Calculated properties

TaMoS4 (P-6m2); r2SCAN+D3(BJ)-ATM; V/N 19 Å³ per atom
sylvite (KCl); r²SCAN; V/N 31 Å³ per atom; vs lab value: volume 31.08 Å³/atom (298 K, diffraction)
purple plague (Al2Au) (Fm-3m), under uniaxial strain of +1.6% in the [001] direction; GGA-PBEsol; V/N 18 Å³ per atom; vs lab value: unstrained Al2Au (Fm-3m): volume 18.00 Å³/atom (diffraction)
ordered W0.5Mo0.5S2 (R3m), +3% (0001) biaxial strain; PBE+D3(BJ); V/N 18 Å³ per atom
B2NP (P3m1); MACE-MPA-0 (machine-learned potential); V/N 9 Å³ per atom
ordered Ge0.625Si0.375 (P3m1), pressurized to 1.5 GPa; MACE-MPA-0 (machine-learned potential); V/N 22 Å³ per atom
CoPdSi2 (P21/m); SevenNet-l3i5 (machine-learned potential); V/N 13 Å³ per atom
Ni2PtFe2 (Cm); GGA-PBEsol; V/N 12 Å³ per atom
Al3GaSc2N6 (Cm), +2% (100) biaxial strain; PET-OMAD-S+D3(BJ) (machine-learned potential); V/N 10 Å³ per atom
PtPdTe2 (P-3m1), pressurized to 2 GPa; revPBE; V/N 23 Å³ per atom
WTa (I4_1/amd); EAM (force field); V/N 17 Å³ per atom
VOF (P2_1/c), under uniaxial strain of +0.5% in the [001] direction; GGA-PBEsol; V/N 10 Å³ per atom
GaB2N2P (P3m1), pressurized to 5 GPa; PET-OMat-S (machine-learned potential); V/N 10 Å³ per atom
ZnCd3Pb2Se6 (P4/mmm), pressurized to 2 GPa; r²SCAN; V/N 24 Å³ per atom
Si2C3 (R3m), pressurized to 6 GPa; PET-MAD-S 1.6 (machine-learned potential); V/N 9 Å³ per atom
Ti6HfC7 (R-3m); PET-OMat-S (machine-learned potential); V/N 11 Å³ per atom
GeSi2O6 (C2), under uniaxial strain of -0.8% in the [001] direction; rigid-ion Morse (force field); V/N 14 Å³ per atom
ZrNbSr2O6 (P4/mmm); LDA; V/N 13 Å³ per atom
NbRuP2 (P3m1), pressurized to 6 GPa; GGA-PBEsol; V/N 16 Å³ per atom
Al2NiRu (P4/mmm), -1% (110) biaxial strain; PET-MAD-S 1.6 (machine-learned potential); V/N 12 Å³ per atom
VCrB7C (Pm), +2.25% biaxial strain in the (001) plane; WC; V/N 8 Å³ per atom
Al2MgO4 (Imma), +2.4% (010) biaxial strain; PET-OMat-S (machine-learned potential); V/N 10 Å³ per atom; vs lab value: unstrained Al2MgO4 (Fd-3m): volume 9.45 Å³/atom (diffraction)
ordered AlSe0.75S0.25 (P3m1), -0.5% (0001) biaxial strain; PBE+D3(BJ); V/N 24 Å³ per atom
h-BN, pressurized to 1 GPa; LDA; V/N 8 Å³ per atom; vs lab value: BN (P63/mmc) at ambient pressure: volume 9.04 Å³/atom (diffraction)